* tetragonal ordered CdS₀.₂Se₀.₆Te₀.₂ [I4mm]: DFT (r2SCAN) heat of formation -0.6 eV per atom
* AgIn2 [R-3m]: PET-MAD-S 1.6 (machine-learned potential) (remark: doubtful: it relaxed to a cell whose proportions differ from the given one's by over 8%) heat of formation 0.0 eV per atom
* hexagonal Cu₃BaB₂ [P6/mmm]: DFT (r2SCAN) heat of formation 0.3 eV per atom
* monoclinic ordered Mo₀.₅W₀.₅Se₃ [C2/m]: PET-OMAD-S (machine-learned potential) heat of formation -0.2 eV per atom
* trigonal In₂CCl₂ [P3̄m1]: DFT (PBEsol) heat of formation -0.1 eV per atom
* tetragonal InAu₂SnSb₂ [P4̄m2]: hybrid DFT (HSE06) (remark: doubtful: it includes the strain energy of another functional's geometry) heat of formation 0.0 eV per atom
* tetragonal Ir₂HfSi₂ [I4/mmm]: SCAN (remark: doubtful: it includes the strain energy of another functional's geometry) heat of formation -0.9 eV per atom
* tetragonal ordered NaIn₀.₅Ga₀.₅S₂ [I4̄2m]: DFT-LDA heat of formation -0.9 eV per atom
* cubic CuMgP [F4̄3m]: DFT (r2SCAN) heat of formation -0.5 eV per atom
* ZrNb2CN2 [Imm2]: RPA@r2SCAN heat of formation -1.2 eV per atom
* LiRhTe2 [P-3m1]: optB86b-vdW heat of formation -0.6 eV per atom
* Cu2ZrSe3 [C2/m]: DFT (r2SCAN) heat of formation -0.9 eV per atom
* BiTeF [P63mc]: PET-MAD-S 1.6 (machine-learned potential) heat of formation -1.2 eV per atom
* tetragonal HfYAs [P4/nmm]: DFT (PBEsol) heat of formation -1.0 eV per atom
* tetragonal TaZrSi [I4/mmm]: hybrid DFT (HSE06) heat of formation -0.8 eV per atom
* orthorhombic Al₄CuPdY₂ [Amm2]: r2SCAN+SOC heat of formation -0.7 eV per atom
* cubic strontium hexafluorogermanate [Fm3̄m]: DFT-LDA (remark: doubtful: it includes the strain energy of another functional's geometry) heat of formation -3.3 eV per atom
* rhombohedral Cd₃Hg₄Se₂Te₅ [R3m]: DFT (PBEsol) heat of formation -0.3 eV per atom
* cubic AlNiRhTi [F4̄3m]: hybrid DFT (HSE06) (remark: doubtful: it includes the strain energy of another functional's geometry) heat of formation -0.9 eV per atom
* orthorhombic Pd₂NiW₃Ti₆ [Immm]: SevenNet-l3i5 (machine-learned potential) heat of formation -0.3 eV per atom
* monoclinic PtPd₂Rh₃O₆ [C2/m]: DFT (r2SCAN) heat of formation -0.7 eV per atom
* monoclinic TiRb₂Cl₂Br₄ [C2/m]: PET-MAD-S 1.6+D3(BJ) (machine-learned potential) heat of formation -2.0 eV per atom
* monoclinic dinickel boride [C2/m]: WC (remark: doubtful: it includes the strain energy of another functional's geometry) heat of formation -0.4 eV per atom; vs lab value: Ni2B (tetragonal, I4/mcm): formation enthalpy = -63.8 kJ/mol (298 K)
* monoclinic In₃KF₄ [Pm]: MS0 heat of formation -1.9 eV per atom
* hexagonal AuCu [P6/mmm]: hybrid DFT (HSE06) heat of formation 0.1 eV per atom; vs lab value: AuCu (P4/mmm): formation enthalpy = -18 kJ/mol (at 320 K, by liquid tin solution calorimetry)
* tetragonal CuAu₂Hf [P4/mmm]: AM05 heat of formation -0.3 eV per atom
* Ca3AuAl3Si2 [P-62m]: MACE-MPA-0 (machine-learned potential) heat of formation -0.5 eV per atom
* orthorhombic platinum silicide [Cmcm]: DFT (r2SCAN) heat of formation -0.6 eV per atom; vs lab value: PtSi (Pnma): formation enthalpy = -120 kJ/mol, or -0.62 eV/atom (298.15 K)
* GeHf2C3 [P3m1]: MACE-MPA-0 (machine-learned potential) heat of formation 0.0 eV per atom
* hexagonal Cu₂LaSi₃ [P6/mmm]: DFT (r2SCAN) heat of formation -0.3 eV per atom
* tetragonal sodium sulphide [P4₂/mnm]: DFT-LDA heat of formation -1.0 eV per atom; vs lab value: Na2S (Fm-3m): formation enthalpy = -364.8 kJ/mol (298 K)
* BaMgF4 [Cmc21]: DFT (PBEsol) heat of formation -3.7 eV per atom